DFT results

Formula & Symmetry & Case & Theory & Remark & Calculated electronic band gap [eV] & observed \\
\hline
Ga$_2$BSb$_3$ & Imm2 & - & TPSS & doubtful: the gap is so narrow that the bands may be crossed or inverted & 0.02 & - \\
Hf2Ti2SSe7 & P3m1 & +2% biaxial strain in the (0001) plane, other dimensions held & HSE06+D3(BJ) & - & 0.36 & - \\
Lu2O2Se & P-3m1 & - & DFT-HSE06 & - & 3.03 & - \\
Y$_2$SiGe & Amm2 & - & rev-vdW-DF2 & - & 0.00 & - \\
Ga$_2$Al$_2$BP$_5$ & R3m & biaxial ε$_∥$ = +0.5%, (10-10) plane & DFT-r2SCAN & - & 1.06 & - \\
CaIn$_2$Ge$_2$ & C2/m & - & DFT-HSE06 & - & 0.00 & - \\
Sr$_3$Hg$_2$Mg$_2$P$_4$ & P-3m1 & - & r2SCAN+SOC & - & 0.00 & - \\
gamma-GaSe & - & applied [11-20]–[1-100] shear of +4.5% & rVV10 & - & 0.29 & unstrained GaSe (R3m): band gap 2.1 eV (Photoluminescence) \\
CaO & P63/mmc & - & DFT-HSE06 & - & 4.84 & CaO (Fm-3m): band gap 6.9 eV (direct, from optical data) \\
CdPbS$_2$ & R3m & - & DFT-r2SCAN & - & 1.29 & - \\
BaCuSi$_2$ & R-3m & - & M06-SX & - & 0.00 & - \\
AgIr2Cu & P4/mmm & - & DFT-r2SCAN & - & 0.00 & - \\
CuAgGa$_2$Br$_8$ & C2 & at a pressure of 6 GPa & B3PW91 & - & 3.72 & - \\
BaZn$_2$SiGe & Imm2 & in the unit cell of BaZn$_2$AlGe & DFT-HSE06 & - & 0.00 & - \\
Ru4Al3In9 & P1 & +1.2% biaxial strain in the (001) plane & DFT-HSE06 & - & 0.28 & - \\
MgMn$_3$AuSn & R3m & - & DFT-r2SCAN & not the ground state; doubtful & 0.00 & - \\